DFT results

PtSnTe3S [P3m1] | rVV10 | c33: 48.86 GPa | c44: 5.73 GPa | ν (Hill average): 0.386
ScZrGa [P4/nmm] | DFT-PBEsol | c33: 133.8 GPa | c44: 63.72 GPa | orientationally averaged unscreened plasma frequency: 2.991 eV | in-plane Drude plasma frequency: 3.418 eV | c-axis Drude plasma frequency: 1.863 eV | ρ0λ averaged over transport directions: 19.10 10⁻¹⁶ Ω m²
BaRh₂P₂ [I4/mmm] | DFT-PBEsol | c33: 122.8 GPa | c44: 39.75 GPa | ν (Hill average): 0.267 | vL (polycrystal): 4.892 km s⁻¹ | S-wave velocity of the polycrystalline material: 2.760 km s⁻¹ | Debye temperature (elastic): 341.7 K; vs experimental value: Debye temperature = 268 K (polycrystal, calorimetric, T^3 term of the specific heat)
Hf₆NiGe₂ [P6̄2m] | DFT-PBEsol | c33: 172.1 GPa | c44: 93.18 GPa | ν (Hill average): 0.291 | vL (polycrystal): 4.258 km s⁻¹ | S-wave velocity of the polycrystalline material: 2.312 km s⁻¹ | Debye temperature (elastic): 290.4 K
Zn₆MgS₆Se [R3m] | DFT-PBEsol | c33: 132.6 GPa | c44: 22.67 GPa | ν (Hill average): 0.324 | vL (polycrystal): 5.241 km s⁻¹ | S-wave velocity of the polycrystalline material: 2.675 km s⁻¹ | Debye temperature (elastic): 328.1 K
Ge3SSe5 [P3m1] | rVV10 | c33: 30.90 GPa | c44: 7.80 GPa | ν (Hill average): 0.320
SrSi2 [P63/mmc] | DFT-PBEsol | c33: 56.11 GPa | c44: 47.21 GPa | orientationally averaged unscreened plasma frequency: 4.722 eV | in-plane Drude plasma frequency: 5.192 eV | c-axis Drude plasma frequency: 3.603 eV | ρ0λ averaged over transport directions: 16.48 10⁻¹⁶ Ω m²
Ti₃Rh₃Ni₂B [P6̄2m] | DFT-PBEsol | c33: 387.6 GPa | c44: 100.3 GPa | frequency of the highest optical mode at Γ in the computed cell: 560.8 cm⁻¹ | ν (Hill average): 0.294 | vL (polycrystal): 6.620 km s⁻¹ | S-wave velocity of the polycrystalline material: 3.578 km s⁻¹
millerite (NiS) [R3m] | DFT-PBEsol | c33: 248.7 GPa | c44: 57.69 GPa | ν (Hill average): 0.294 | vL (polycrystal): 6.442 km s⁻¹ | S-wave velocity of the polycrystalline material: 3.482 km s⁻¹ | Debye temperature (elastic): 489.6 K; vs experimental value: NiS (phase not stated): Debye temperature = 287 K (calorimetric, from heat capacity near 40 K, apparently counted per formula unit rather than per atom)
Mg₄RhZn [P4/mmm] | DFT-PBEsol | c33: 60.87 GPa | c44: 60.88 GPa | in-plane Drude plasma frequency: 5.783 eV | ρ0λ averaged over transport directions: 13.85 10⁻¹⁶ Ω m² | ab-plane ρ × λ: 14.99 10⁻¹⁶ Ω m² | ρλ along the c-axis: 12.02 10⁻¹⁶ Ω m²
SrSnWO₆ [P312] | DFT-PBEsol | c33: 91.32 GPa | c44: 35.70 GPa | ν (Hill average): 0.310 | vL (polycrystal): 4.856 km s⁻¹ | S-wave velocity of the polycrystalline material: 2.548 km s⁻¹ | Debye temperature (elastic): 348.6 K
CuScGeS₄ [I4̄] | DFT (r2SCAN) | c33: 56.30 GPa | c44: 22.50 GPa | ν (Hill average): 0.356 | vL (polycrystal): 4.266 km s⁻¹ | S-wave velocity of the polycrystalline material: 2.017 km s⁻¹ | Debye temperature (elastic): 238.8 K